Computed values

According to r2SCAN, La2RhPt3Si4 (P-4m2) has a formation energy of -1.19 eV per atom.
According to PET-MAD-S 1.6 (machine-learned potential), Ba1 Cu1 Pd1 Sb2 (P4/nmm, no. 129) has a formation energy of -0.72 eV per atom.
At the HSE06 level, Ag2 Mg1 S2 Si1 Te2 (C2, no. 5) (remark: doubtful: it includes the strain energy of another functional's geometry) shows a formation energy of -0.54 eV per atom.
According to N12, Re6 Si1 Ta5 (Cmmm, no. 65) has a formation energy of -0.35 eV per atom.
According to LDA, Pd1 S1 Sn1 (Pca21, no. 29) (remark: doubtful: it includes the strain energy of another functional's geometry) has a formation energy of -0.63 eV per atom.
According to mBEEF, Ti3Si5C8 (P3m1) (remark: doubtful: it includes the strain energy of another functional's geometry) has a formation energy of -0.22 eV per atom.
According to LDA, Ag2Cu3Al (P2/m) (remark: doubtful: it includes the strain energy of another functional's geometry) has a formation energy of -0.03 eV per atom.
At the HSE06 level, Bi6 Ca8 Sr1 (R-3, no. 148) (remark: doubtful: it includes the strain energy of another functional's geometry) shows a formation energy of -0.98 eV per atom.
At the PBEsol level, C2 Cr3 Hf4 N5 (R3m, no. 160) shows a formation energy of -1.05 eV per atom.
At the PET-OMat-S (machine-learned potential) level, B1 C3 Co2 Gd2 (P1, no. 1) shows a formation energy of -0.37 eV per atom.
When PdAu3 (alloy, Fm-3m) is measured, the formation enthalpy is -32 kJ/mol, or -0.082 eV/atom (298 K, direct reaction calorimetry). According to PET-OMAD-S (machine-learned potential), PdAu3 (P63/mmc) has a formation energy of -0.07 eV per atom.
At the optB88-vdW level, Ba3 Bi4 In2 (C2/m, no. 12) (remark: doubtful: it includes the strain energy of another functional's geometry) shows a formation energy of -0.67 eV per atom.